First-principles data

trigonal GaInPAs(11-20) surface (space group P3m1), 4.1 Å film
functional: PBE
calculated electronic band gap: 1.89 eV

CuPt-ordered GaInSb2(11-20) surface (space group R3m), 4.4 Å film
functional: LDA
electron affinity χ: 4.03 eV

cubic NiFeBeSi(110) surface (space group F-43m), 9.5 Å film
functional: PBEsol
remark: doubtful
calculated electronic band gap: 0.00 eV

face-centered cubic Pb
functional: PBE
V/N: 32.1 Å3/atom
measured: volume 30.32 Å³/atom (diffraction)